Calculated properties

compound & space group & case & method & remark & result & expt. \\
\hline
Pb3HgTe4 & No. 12 & - & HSE06 & - & theoretical smallest direct gap 0.809 eV & - \\
wurtzite InAs & P63mc & -1% uniaxial strain along [11-20] & GFN1-xTB (tight binding) & without LO-TO splitting & highest zone-center phonon frequency 234 cm⁻¹ & InAs (P63mc): highest zone-centre phonon 217.2 cm⁻¹ (nanostructure, 78 K, Raman scattering) \\
Sc4SiO8 & No. 12 & - & PBEsol & - & lowest optical phonon at the zone centre (negative if imaginary) -140.7 cm⁻¹; mean electronic relative permittivity 4.409; long-wavelength refractive index (mean over directions) 2.100 & - \\
In2Ga2STe3 & No. 156 & - & HSE06+D3(BJ) & - & formation energy -0.44 eV per atom & - \\
SrMg2PAs & No. 107 & - & PET-OMAD-S (machine-learned potential) & - & lowest optical phonon at the zone centre (negative if imaginary) 54.64 cm⁻¹ & - \\
B3 MgS & - & - & rev-vdW-DF2 & - & volume 22.7 Å³ per atom & MgS (Fm-3m): volume 17.61 Å³/atom (diffraction) \\
FePt2Ni & No. 65 & - & HSE06 & - & volume 13.8 Å³ per atom & - \\
Cd3Zn2S3Se2 & No. 160 & - & HSE06 & - & mean electron effective mass 0.15 electron masses & - \\
LiZrIrSn & No. 216 & - & HSE06 & - & theoretical band gap 2.20 eV & - \\
WMoC & No. 164 & - & r2SCAN & - & density of states within about 0.2 eV of the Fermi level 0.462 states/eV per atom; Drude plasma energy (mean over directions) 5.783 eV; Drude plasma energy (in the basal plane) 5.819 eV; Drude plasma energy (along c) 5.710 eV; resistivity times mean free path, ρλ (mean over directions) 9.067 10⁻¹⁶ Ω m²; resistivity times mean free path, ρλ (in the basal plane) 8.859 10⁻¹⁶ Ω m² & - \\
Sr2CoZnO2Se2 & No. 156 & -1.5% uniaxial strain along [11-20], other dimensions held & r²SCAN+rVV10 & not the ground state & largest spin moment on one atom 2.324 μB; energy relative to the unstrained cell 1.708 meV/atom; uniaxial stress, positive in tension -1.839 GPa & - \\
Co4Ni5 & No. 139 & - & HSE06 & - & theoretical band gap 0.00 eV & - \\
GePb9 & No. 160 & - & PET-OMat-S (machine-learned potential) & - & formation energy 0.30 eV per atom & - \\
RbK2I3 & No. 164 & - & r2SCAN & - & theoretical band gap 4.52 eV & - \\
CuGaI4 & No. 82 & at 1.5 GPa & r2SCAN & - & lowest optical phonon at the zone centre (negative if imaginary) 48.38 cm⁻¹ & - \\
ScAgSSe & No. 160 & - & LAK & - & mean electron effective mass 0.76 electron masses & - \\